Computed values

* SnGeO4 (space group Pmmm): rigid-ion Morse (force field) (remark: without LO-TO splitting) highest zone-center phonon 940 cm-1
* Hg2Zn3S5 (space group R3m, rhombohedral), +2% uniaxial strain along [11-20], other dimensions held: SevenNet-l3i5 (machine-learned potential) (remark: without LO-TO splitting) highest zone-center phonon 306 cm-1
* Ta2W3C5 (space group Amm2, orthorhombic): MACE-MPA-0 (machine-learned potential) (remark: without LO-TO splitting) highest zone-center phonon 620 cm-1
* SnZrGe2O7 (space group C2): GGA-PBEsol (remark: without LO-TO splitting) highest zone-center phonon 850 cm-1
* Ta2AlCo5 (space group C222, orthorhombic), +2.4% uniaxial strain along [100]: GGA-PBEsol (remark: without LO-TO splitting) highest zone-center phonon 386 cm-1
* Ba2GaO3Br (space group P4/nmm, tetragonal), on the lattice of Ba2InO3Br: GGA-PBEsol (remark: without LO-TO splitting) highest zone-center phonon 624 cm-1
* Ta4ZrNbW2Co4 (space group Amm2, orthorhombic), -0.75% biaxial strain in the (001) plane: r²SCAN (remark: without LO-TO splitting) highest zone-center phonon 339 cm-1
* PdAu2Zn2 (space group R-3m, rhombohedral), at 6 GPa: HSE (remark: without LO-TO splitting) highest zone-center phonon 191 cm-1
* Cs2Na3LiSbAs (space group Pm, monoclinic): LDA (remark: without LO-TO splitting) highest zone-center phonon 289 cm-1
* HgGa4Sb4S (space group R3m, rhombohedral): PET-OMat-S (machine-learned potential) (remark: without LO-TO splitting) highest zone-center phonon 313 cm-1
* Na2GaAlO4 (space group I-4, tetragonal): LDA (remark: without LO-TO splitting) highest zone-center phonon 769 cm-1
* Rh2CuSn (space group P4/mmm, tetragonal): PET-OMat-S (machine-learned potential) (remark: without LO-TO splitting) highest zone-center phonon 221 cm-1
* barium disulfide (BaS2) (space group Immm, orthorhombic), +3.6% biaxial strain in the (010) plane, other dimensions held: GAM (remark: without LO-TO splitting) highest zone-center phonon 524 cm-1 [experiment: BaS2 (C2/c): highest zone-centre phonon = 474 cm⁻¹ (nanostructure, Raman)]
* 3R-tungsten disulfide, +1.2% shear strain between [11-20] and [1-100]: rVV10 (remark: without LO-TO splitting) highest zone-center phonon 412 cm-1 [experiment: unstrained WS2 (P63/mmc): highest zone-centre phonon = 438.3 cm⁻¹ (powder, 300 K, infrared reflectance)]
* TaNiSi4 (space group R-3m, rhombohedral): r²SCAN (remark: without LO-TO splitting) highest zone-center phonon 423 cm-1
* YAg5As (space group P4/mmm, tetragonal): GGA-PBEsol (remark: without LO-TO splitting) highest zone-center phonon 172 cm-1
* Cu2CdGeTe4 (space group I-42m), at 1 GPa: MACE-MPA-0+D3(BJ) (machine-learned potential) (remark: without LO-TO splitting) highest zone-center phonon 221 cm-1
* SrZrAu2Zn2 (space group P-3m1): HSE (remark: without LO-TO splitting) highest zone-center phonon 188 cm-1
* W3Rh2Pt (space group P4/mmm, tetragonal): HSE (remark: without LO-TO splitting) highest zone-center phonon 208 cm-1
* FrRbAg2Te2 (space group P-3m1, trigonal), at 4.5 GPa: HISS (remark: without LO-TO splitting) highest zone-center phonon 162 cm-1
* CdAl4As4S (space group R3m), -0.75% biaxial strain in the (0001) plane: GGA-PBEsol (remark: without LO-TO splitting) highest zone-center phonon 449 cm-1
* Cs2RbTlF4 (space group P2/m): HSE (remark: without LO-TO splitting) highest zone-center phonon 226 cm-1
* CaGeTe2 (space group R-3m, rhombohedral), at 4 GPa: GGA-PBEsol (remark: without LO-TO splitting) highest zone-center phonon 218 cm-1
* BaMg3La2 (space group P4/mmm), -4.5% uniaxial strain along [110]: HISS (remark: without LO-TO splitting) highest zone-center phonon 219 cm-1
* Au3AgNi2 (space group P4/mmm, tetragonal): MACE-MPA-0 (machine-learned potential) (remark: without LO-TO splitting) highest zone-center phonon 184 cm-1
* BaCaGe4Se10 (space group P1, triclinic): SevenNet-l3i5 (machine-learned potential) (remark: without LO-TO splitting) highest zone-center phonon 288 cm-1
* NbAgRu (space group P63/mmc, hexagonal), on the lattice of NbCuAg: MACE-MPA-0 (machine-learned potential) (remark: without LO-TO splitting) highest zone-center phonon 230 cm-1
* In5P2As2Sb (space group I-4m2, tetragonal): GGA-PBEsol (remark: without LO-TO splitting) highest zone-center phonon 299 cm-1
* InGa2P2As (space group I-4m2, tetragonal), at 2 GPa: r²SCAN (remark: without LO-TO splitting) highest zone-center phonon 366 cm-1
* Cs2HgSnS4 (space group C2, monoclinic): r²SCAN (remark: without LO-TO splitting) highest zone-center phonon 363 cm-1
* GaBP2 (space group P3m1, trigonal), +3% biaxial strain in the (0001) plane, other dimensions held: r²SCAN (remark: without LO-TO splitting) highest zone-center phonon 722 cm-1
* bismuth phosphate (BiPO4) (space group Cmcm, orthorhombic), at 8 GPa: r²SCAN (remark: without LO-TO splitting) highest zone-center phonon 1093 cm-1 [experiment: BiPO4 (P21/c) at ambient pressure: highest zone-centre phonon = 1076 cm⁻¹ (FTIR of powder)]